Calculated properties

With r2SCAN, we obtain for Cd5 Hg1 S6 [P3m1, No. 156] a theoretical smallest direct gap of 1.047 eV.
With PBE0@PBE, we obtain for rock-salt MgSe [Fm-3m, No. 225] a theoretical smallest direct gap of 4.251 eV. When MgSe (zincblende, F-43m) is measured, the band gap is 4.0 eV.
With LDA (VWN), we obtain for Cl4 Pb1 Sn1 [C2/m, No. 12] a theoretical smallest direct gap of 2.572 eV.
With PBEsol, we obtain for O3 Sc2 [R-3c, No. 167] (+1% uniaxial deformation along [0001]) a theoretical smallest direct gap of 4.248 eV. Experimentally, unstrained O3 Sc2 (Ia-3) has a band gap of 6.3 eV.
Calculations on monoclinic WO3 [P21/c, No. 14] with revTPSS (remark: doubtful: the cell's symmetry or starting geometry may have kept it from a lower structure) yield a theoretical smallest direct gap of 1.141 eV. In the lab, it shows a smallest direct gap of 3.5 eV (direct optical gap, photoelectrochemical).
With HSEsol, we obtain for rhombohedral CrCl3 a theoretical smallest direct gap of 3.909 eV and a largest atomic spin magnetic moment of 2.765 μB. As measured, it has an optical gap of 1.76 eV (single crystal, low-temperature absorbance) and an ordered moment of 2.86 μB (single crystal, for Cr, 5.5 K, single-crystal neutron diffraction).
Calculations on N2 Na1 Nb1 [R-3m, No. 166] with HSE06@PBE yield a theoretical smallest direct gap of 2.607 eV.
With HSE06@PBE, we obtain for La1 Lu2 O6 Y1 [P-3m1, No. 164] a theoretical smallest direct gap of 5.171 eV.
Calculations on wurtzite BeTe [P63mc, No. 186] (ε_biax = -1.5% in the (0001) plane) with GW (G₀W₀@PBEsol) yield a theoretical smallest direct gap of 3.950 eV. When unstrained BeTe (F-43m) is measured, the smallest direct gap is 4.2 eV.
With PBE, we obtain for Cd1 O4 Zn3 [Pm, No. 6] a theoretical smallest direct gap of 0.423 eV. Measurements on Cd1 O4 Zn3 (alloy, P63mc) find a band gap of 2.46 eV (film, near-band-edge luminescence).
Calculations on Ba1 O6 Pb1 Zr2 [Cm, No. 8] with RPBE yield a theoretical smallest direct gap of 3.864 eV.
With HSE06, we obtain for chalcopyrite LiInTe2 [I-42d, No. 122] (ε_biax = +4.5% in the (001) plane) a theoretical smallest direct gap of 2.031 eV. In the lab, unstrained LiInTe2 (tetragonal, I-42d) shows a band gap of 1.5 eV (direct).
Calculations on Pb2InTaO6 [Pmm2] with HSE06 yield a theoretical smallest direct gap of 3.833 eV.
Calculations on PbSnSeTe [R3m] with r2SCAN yield a theoretical smallest direct gap of 0.256 eV.
Calculations on cubic perovskite RbPbI3 with PBEsol0 yield a theoretical smallest direct gap of 2.544 eV.
Calculations on O2 Ti1 [P3221, No. 154] with PBEsol0 yield a theoretical smallest direct gap of 5.772 eV. Measurements on O2 Ti1 (anatase, I41/amd) find a smallest direct gap of 3.5 eV.
With HSE06@PBE, we obtain for Mo1 Se2 Te2 W1 [P3m1, No. 156] ([11-20]–[0001] shear strain: +4.5%) a theoretical smallest direct gap of 1.762 eV.
Calculations on Hf1 S5 Se1 Sn2 [P3m1, No. 156] with r²SCAN+D3(BJ) yield a theoretical smallest direct gap of 1.602 eV.
Calculations on Hf3 O8 Si1 [R-3, No. 148] with HSE06@PBE yield a theoretical smallest direct gap of 6.053 eV.
Calculations on cubic perovskite AgTaO3 with HSEsol yield a theoretical smallest direct gap of 3.569 eV.
With LDA, we obtain for SiO2 [P6222] (+0.75% uniaxial strain along [1-100]) a theoretical smallest direct gap of 5.696 eV. In the lab, unstrained SiO2 (P42/mnm) shows an optical gap of 8.75 eV (single crystal, 290 K, optical absorption threshold).
With r²SCAN+rVV10, we obtain for Mo1 Se4 W1 [P-6m2, No. 187] a theoretical smallest direct gap of 1.386 eV. As measured, Mo1 Se4 W1 (alloy, P63/mmc) has a smallest direct gap of 1.56 eV (optical absorption at room temperature).
With GW (G₀W₀@PBE), we obtain for O4 Si1 Ti1 [Cmmm, No. 65] (ε_biax = -0.8% in the (010) plane) a theoretical smallest direct gap of 2.810 eV.
Calculations on a two-dimensional crystal of Bi1 In1 Sb2 Te6 (biaxial in-plane strain ε = -1.2%) with PBE+D3(BJ) (remark: doubtful) yield a theoretical smallest direct gap of 0.750 eV.
Calculations on Ge1 Si5 [C2/m, No. 12] (-0.5% uniaxial deformation along [001]) with PBEsol yield a theoretical smallest direct gap of 0.682 eV.
Calculations on K1 Li1 O6 Ta2 [R3, No. 146] with SCAN yield a theoretical smallest direct gap of 3.133 eV.
With GW (G₀W₀@PBE), we obtain for Li3PS2Se2 [Fmm2] a theoretical smallest direct gap of 3.398 eV.
With r²SCAN+D3(BJ), we obtain for O2 Sn1 [P63/mmc, No. 194] a theoretical smallest direct gap of 2.342 eV. Experiment gives O2 Sn1 (P42/mnm) a band gap of 3.5 eV (n-type electrode).
Calculations on Ge4 Si1 [Imma, No. 74] (ε_biax = -2% in the (010) plane) with PBE (remark: doubtful: the gap is so narrow that the bands may be crossed or inverted) yield a theoretical smallest direct gap of 0.243 eV. In experiments on Si0.2Ge0.8 (hexagonal (lonsdaleite, 2H) random alloy, P63/mmc), the band gap is 0.57 eV (nanostructure, 4 K, photoluminescence).
Calculations on t-HfO2 (ε_biax = -0.8% in the (001) plane) with PBE0@PBE yield a theoretical smallest direct gap of 7.333 eV. Experiment gives unstrained HfO2 (monoclinic, P21/c) a smallest direct gap of 5.61 eV (powder, 300 K, diffuse reflectance).
With PBE, we obtain for sanmartinite (ZnWO4) (+1% biaxial (001) strain at constant perpendicular cell length) a theoretical smallest direct gap of 2.874 eV.
With GW (G₀W₀@PBE), we obtain for trigonal Te (+2% biaxial (0001) strain at constant perpendicular cell length) a theoretical smallest direct gap of 0.612 eV. Experiment gives unstrained Te (P3121) a band gap of 0.33 eV (298 K).